| compound | symmetry | system | method | atomic volume [Å^3/atom] | experimental value |
|---|---|---|---|---|---|
| trigonal S (sulphur) | P3₂21 | - | PBEsol+SOC | 24.8 | S (Fddd): volume = 25.32 Å³/atom (diffraction) |
| orthorhombic C₃H₃BrO₂ | Cmc2₁ | at 4 GPa | rVV10 | 10.1 | C3H3BrO2 (Cmc21) at ambient pressure: volume = 12.60 Å³/atom (291 K, diffraction) |
| BaLaPSe | R3m | - | LAK | 33.1 | - |
| Zr2TiCo2Si3 | Cmc21 | -1% biaxial strain in the (001) plane | PET-MAD-S 1.6 (machine-learned potential) | 14.6 | - |
| KLaSb | Imm2 | at 6 GPa | DFT (r2SCAN) | 31.5 | - |
| orthorhombic Ga₅AlCu₂La₂ | Amm2 | uniaxial strain ε = -1.2% along [001] | PET-OMat-S (machine-learned potential) | 19.5 | - |
| tetragonal GaInAg₂Te₄ | I4̄2m | - | hybrid DFT (HSE06) | 32.4 | - |
| monoclinic Mg₂Pb₃GeSn₂Te₈ | C2/m | - | DFT (PBEsol) | 30.0 | - |
| monoclinic Sn₂Ni₃Cu₂ | C2/m | (001) plane strained biaxially by -0.75% | DFT (PBEsol) | 15.3 | - |
| Nb4Ru5Pt | C2/m | - | DFT (PBEsol) | 15.2 | - |
| orthorhombic MoV₂O₈ | Cmm2 | - | DFT (r2SCAN) | 13.0 | volume = 13.18 Å³/atom (diffraction) |
| hexagonal Al₃NiCuIrY₃ | P6̄2c | - | DFT (PBEsol) | 18.5 | - |